| formula | symmetry | system | method | remark | result | experiment |
|---|---|---|---|---|---|---|
| monoclinic PbSi5C3Ge3 | Pm | - | DFT (PBEsol) | - | density 5.107 g/cm³; nearest-neighbor distance averaged over all atoms 2.081 Å; lattice constant a 8.044 Å; cell length b 3.042 Å; c lattice constant 8.360 Å; conventional-cell β 107.0 ° | - |
| monoclinic WTaTiSi6 | P2 | uniaxial [001] strain of -1.5% | DFT (r2SCAN) | - | volume per atom 13.7 A^3/atom | - |
| trigonal AlGa2P2Sb | P3m1 | - | MACE-MPA-0 (machine-learned potential) | - | bulk modulus B0 67 GPa | - |
| orthorhombic Sn2LaKO6 | Amm2 | +1% (010) biaxial strain | HSE06@PBE | - | computed smallest direct gap 3.023 eV | - |
| trigonal Se | P3221 | - | PBE+D3(BJ) | - | volume per atom 24.2 A^3/atom | volume = 27.10 Å³/atom (diffraction) |
| cubic VCr4CuS8 | F-43m | - | DFT (PBE) | not the ground state | heat of formation -0.67 eV per atom | - |
| cubic BiTiPb2O6 | Fm-3m | external pressure of 4 GPa | DFT (PBE) | - | computed bandgap 0.00 eV | - |
| cubic RhNaO2 | Fd-3m | - | DFT (PBE) | - | lowest zone-center optical phonon frequency (negative if imaginary) 164.8 cm⁻¹ | - |
| monoclinic Ni3PtGeSi3 | Pm | - | DFT (LDA) | - | volume per atom 12.7 A^3/atom | - |
| tetragonal FeVN2 | P-4m2 | - | DFT (PBE) | - | volume per atom 10.2 A^3/atom | - |
| FeSi-type osmium monosilicide | - | - | revPBE | - | computed smallest direct gap 0.583 eV | band gap = 0.34 eV (cubic) |
| orthorhombic AgCo3 | Pmmm | +3% (001) biaxial strain | DFT (PBEsol) | - | volume per atom 12.4 A^3/atom | - |
| cubic Rb2SiF6 | Fm-3m | - | DFT (PBE) | - | low-frequency dielectric constant 5.9 | - |
| rhombohedral V2Li2O3Te3 | R3 | cell parameters taken from Li2Nb2O3Te3 | DFT (PBEsol) | doubtful | largest single-site spin moment (m_max) 1.702 μB | - |
| ScPb2BiO6 | Amm2 | - | hybrid DFT (HSE06) | - | computed bandgap 0.64 eV | - |
| hexagonal zinc silicon nitride | P-6m2 | - | DFT (PBEsol) | doubtful | density of states within about 0.2 eV of the Fermi energy 0.091 states/eV per atom | - |
| CoZn5O6 | P3m1 | - | DFT (PBEsol) | - | heat of formation -1.34 eV per atom | - |
| Fe2SnSi | P-6m2 | - | MACE-MPA-0 (machine-learned potential) | - | C44 66.25 GPa; Poisson's ratio (Voigt–Reuss–Hill average) 0.275; longitudinal sound speed in the polycrystalline material 5.498 km/s; S-wave velocity of the polycrystalline material 3.063 km/s; θD from elastic constants 411.5 K | - |
| BaSrHfTiO6 | P42/mmc | - | DFT (PBEsol) | - | electron effective mass m* 0.61 m₀ | - |
| monoclinic zinc pyrophosphate | C2/m | cell parameters taken from Zn2V2O7 | DFT (PBE) | - | nearest-neighbor distance averaged over all atoms 1.649 Å; ⟨d⟩ from the P site to its 4 NNs 1.569 Å | - |
| orthorhombic Zn5Pt5Li2 | Cmm2 | -1% (001) biaxial strain | PET-MAD-S 1.6 (machine-learned potential) | - | E_strained − E_unstrained 2.109 meV per atom; mean in-plane stress (negative in compression) -2.026 GPa | - |
| KF | Fm-3m | at 2.5 GPa | DFT (PBE) | doubtful | direction-averaged hole mass mh (harmonic mean) 2.569 m₀ | - |
| trigonal ZnCd2Se3 | P3m1 | -1.5% (11-20) biaxial strain | DFT (PBEsol) | - | out-of-plane strain normal to (11-20) 1.711 % | - |
| triclinic Nb4AgLuO12 | P-1 | - | DFT (r2SCAN) | doubtful: it includes the strain energy of another functional's geometry | heat of formation -2.75 eV per atom | - |